Simulation summary

crystal & space group & system & theory & remark & result & measured \\
\hline
chalcopyrite copper aluminum selenide & - & +1.5% biaxial strain in the (001) plane & GGA-PBE & - & calculated electronic band gap 0.78 eV & unstrained CuAlSe2 (I-42d): band gap = 2.67 eV (direct) \\
Fe$_{3}$PtNi$_{4}$ & P4/mmm, no. 123 & +1% uniaxial strain along [001] & GGA-PBEsol & - & net magnetization 1.41 μ_B/atom & - \\
ordered GeSe$_{0.75}$S$_{0.25}$ & Pm$\bar{3}$m, no. 221 & - & rSCAN & - & atomic volume 21.6 Å^3/atom & - \\
ordered Sn$_{0.5}$Ge$_{0.5}$ & P6$_{3}$mc, no. 186 & - & GGA-PBEsol & - & E$_{form}$ 0.04 eV/atom & - \\
tin monocarbide & P6$_{3}$/mmc, no. 194 & - & GGA-PBEsol & - & C44 78.53 GPa & - \\
lutetium disilicate & Fd$\bar{3}$m, no. 227 & -0.5% uniaxial strain along [110] & r²SCAN & - & calculated direct band gap 5.895 eV & unstrained Lu2Si2O7 (C2/m): optical gap = 7.15 eV (10 K, exciton peak in synchrotron VUV luminescence excitation) \\
NaGe$_{5}$ & P$\bar{4}$2$_{1}$m, no. 113 & - & PBEsol+D3(BJ) & - & mean density of states in a window of roughly ±0.4 eV centred on E$_{F}$ 0.201 states/eV per atom & - \\
Na$_{2}$Hg$_{2}$CTe & P$\bar{6}$m2, no. 187 & - & LDA & - & mean density of states in a window of roughly ±0.2 eV centred on E$_{F}$ 0.434 states/eV per atom & - \\
Au4InGa & C2 & - & r2SCAN+rVV10 & - & mean density of states in a window of roughly ±0.2 eV centred on E$_{F}$ 0.272 states/eV per atom & - \\
GaLuO$_{3}$ & R3, no. 146 & - & GGA-PBEsol & - & crystal density 8.184 g/cc; mean NN distance 2.013 angstrom; lattice constant a 5.419 angstrom; c-axis lattice parameter 14.01 angstrom; ⟨d$_{NN}$⟩ (Lu site, 6-fold coordination) 2.224 angstrom & GaLuO3 (phase not stated): density = 8.8 g/cm³ \\
Mn$_{3}$HgSTe$_{3}$ & P3m1, no. 156 & - & GGA-PBE & doubtful: it includes the strain energy of another functional's geometry & E$_{form}$ -0.33 eV/atom & - \\
tetradymite-type Sb$_{2}$SeTe$_{2}$ & R$\bar{3}$m, no. 166 & - & PBE+D3(BJ) & - & lowest optical phonon frequency at Γ (imaginary shown as negative) 49.38 cm-1 & - \\
4H-carbon & - & - & GGA-PBEsol & - & Voigt–Reuss–Hill shear modulus 530.1 GPa; isotropic Young's modulus in the Voigt–Reuss–Hill (VRH) scheme 1143 GPa; C11 1197 GPa; C12 109.5 GPa; C13 42.80 GPa & C (diamond, Fd-3m): shear modulus = 534.3 GPa (Brillouin scattering), Young's modulus = 1141 GPa \\
InGaAlAs$_{3}$ & Imm2, no. 44 & - & GGA-PBE & - & E$_{form}$ -0.34 eV/atom & - \\
Al4AsSb3 & Cm & +1.5% biaxial strain in the (010) plane & GGA-PBEsol & - & atomic volume 28.2 Å^3/atom & - \\
wurtzite magnesium telluride & P6$_{3}$mc, no. 186 & +4.5% biaxial strain in the (10-10) plane & GGA-PBEsol & - & lowest optical phonon frequency at Γ (imaginary shown as negative) 38.88 cm-1; mean clamped-ion dielectric constant 5.649 & - \\
cubic perovskite potassium trifluoromanganate & Pm$\bar{3}$m, no. 221 & - & WC & - & calculated electronic band gap 2.32 eV & - \\
ordered Sn$_{0.5}$Si$_{0.5}$O$_{2}$ & Ima2, no. 46 & - & HSE06@PBE & - & calculated electronic band gap 4.36 eV & - \\
rock-salt cadmium(II) telluride & - & - & GGA-PBEsol & without LO-TO splitting & ω$_{max}$(Γ) 85 cm-1 & CdTe (F-43m): highest zone-centre phonon = 141 cm⁻¹ (Raman scattering) \\
CaCoO$_{2}$ & P4/mmm, no. 123 & -2% uniaxial strain along [100] & GGA-PBE & - & mean density of states in a window of roughly ±0.2 eV centred on E$_{F}$ 0.750 states/eV per atom; avg. Fermi velocity v$_{F}$ 2.718 10⁵ m/s; degree of spin polarisation around E$_{F}$ -72.52 %; max. atomic spin moment m$_{s}$ 1.617 Bohr magnetons; strain energy 2.643 meV per atom; σ (uniaxial, tension positive) -3.300 GPa & - \\
Zr$_{2}$HfO$_{6}$ & P$\bar{3}$m1, no. 164 & on the lattice of Zr2TiO6 & LAK & - & m$_{h}$* (harmonic average over directions) 0.710 m0 & - \\
cubic perovskite lead(II) titanate & - & started as Pmmm & LDA & - & atomic volume 11.7 Å^3/atom & PbTiO3 (P4mm): volume = 12.68 Å³/atom (298 K, diffraction) \\
SnSi$_{2}$ & I$\bar{4}$m2, no. 119 & - & GGA-PBE & - & incompressibility 64 GPa & - \\
AsNbO$_{4}$ & Pmn2$_{1}$, no. 31 & - & GGA-PBEsol & doubtful: it includes the strain energy of another functional's geometry & E$_{form}$ -1.95 eV/atom & - \\